r²SCAN run on CaFe2Pt (space group Cmcm) finished: V/N = 18.1 Å^3/atom
r²SCAN run on NiCo3Ge6Te6 (space group R-3) finished: V/N = 21.0 Å^3/atom
r²SCAN run on SrAg2GeS4 (space group I-42m) finished: V/N = 22.6 Å^3/atom
r²SCAN run on FeCoAl2 (space group P4/mmm, #123) finished: V/N = 11.7 Å^3/atom
r²SCAN+rVV10 run on Ba5Mo3S11 (space group Aem2, #39) finished: V/N = 25.9 Å^3/atom
HSE06 run on AlCrO3 (space group R-3, #148) finished: V/N = 9.0 Å^3/atom
r²SCAN run on Na2Si6O13 (space group P21, #4) finished: V/N = 14.1 Å^3/atom
r²SCAN run on Sn5As6 (space group P3m1, #156), spin-restricted finished: V/N = 26.7 Å^3/atom
r²SCAN run on KGaAs2O7 (space group P-1, #2) finished: V/N = 13.9 Å^3/atom [experimental value: volume = 13.77 Å³/atom (293 K, diffraction)]
r²SCAN run on Hf2ZrO6 (space group P42/mnm, #136) finished: V/N = 12.7 Å^3/atom
HSE06 run on DyAgS2 (space group R-3m, #166) finished: V/N = 27.1 Å^3/atom
r²SCAN run on Sc5RhPd3Cu (space group P4/nmm, #129) finished: V/N = 17.5 Å^3/atom
r²SCAN run on PtTe2 (space group Pnnm, #58) finished: V/N = 26.1 Å^3/atom [experimental value: PtTe2 (P-3m1): volume = 24.43 Å³/atom (diffraction)]
HSE06 run on Ba3Lu(AsO4)3 (space group R3c, #161) finished: V/N = 18.7 Å^3/atom
r²SCAN+rVV10 run on Li2Cr2O7 (space group P-1, #2) finished: V/N = 11.2 Å^3/atom
r²SCAN run on ZnGaPS (space group Pmn21, #31) finished: V/N = 20.0 Å^3/atom
HSE06 run on YB3C3 (space group P6322) finished: V/N = 11.4 Å^3/atom
r²SCAN+rVV10 run on TeF6 (space group R-3, #148) finished: V/N = 13.7 Å^3/atom
r²SCAN+U run on MnCr2O4 (space group Fd-3m, #227) finished: V/N = 10.8 Å^3/atom [experimental value: volume = 10.72 Å³/atom (diffraction)]
r²SCAN+rVV10 run on B3ON2F (space group Cc, #9) finished: V/N = 9.8 Å^3/atom
r²SCAN run on Nb9Sn4C6 (space group R-3m, #166) finished: V/N = 14.8 Å^3/atom
r²SCAN run on Ni2VSb (space group Cmcm, #63) finished: V/N = 16.1 Å^3/atom
r²SCAN+rVV10 run on Tl4TiS4 (space group P-1, #2) finished: V/N = 28.0 Å^3/atom
r²SCAN run on CsCo8Ni12N4 (space group P4/mmm, #123) finished: V/N = 13.7 Å^3/atom